Ca1 Ge2 Zn3 (space group C2/m) by r2SCAN-L (remark: doubtful: it includes the strain energy of another functional's geometry) => E_f -0.23 eV per atom
Sr2Ca6SiGe3 (space group Pm) by hybrid DFT (HSE06) => E_f -0.60 eV per atom
Nb2 Ru1 Si2 (space group P4/mbm) by mBEEF (remark: doubtful: it includes the strain energy of another functional's geometry) => E_f -0.60 eV per atom
Ba1 P2 Rh1 Ti1 (space group I4̄m2) by DFT (r2SCAN) (remark: doubtful: it includes the strain energy of another functional's geometry) => E_f -1.20 eV per atom
Ga1 Pd1 Ru1 Zr1 (space group I4̄m2) by r2SCAN+D3(BJ)-ATM => E_f -0.68 eV per atom
Co8 Ta1 (space group I4/mmm) by PET-OMat-S (machine-learned potential) => E_f -0.02 eV per atom
Ti4SbN2S (space group P-6m2) by DFT-PBEsol => E_f -1.49 eV per atom
ZrSnO4 (space group C2/c) by r2SCAN+rVV10 => E_f -2.82 eV per atom
F4 Hg1 Na2 (space group C2/m) by SevenNet-0 (machine-learned potential) => E_f -2.14 eV per atom
B4 Fe4 Pd1 Pt1 (space group P4/m) by rMS-RPBEl => E_f -0.17 eV per atom
BaZrO3 (space group Imma) by r2SCAN+rVV10 (remark: doubtful: it includes the strain energy of another functional's geometry) => E_f -3.72 eV per atom; vs experiment: BaZrO3 (Pm-3m): formation enthalpy = -1780 kJ/mol (298 K, Barin's thermochemical tables)
Ga1 Hf2 Sb2 Zr4 (space group Amm2) by hybrid DFT (HSE06) => E_f -0.75 eV per atom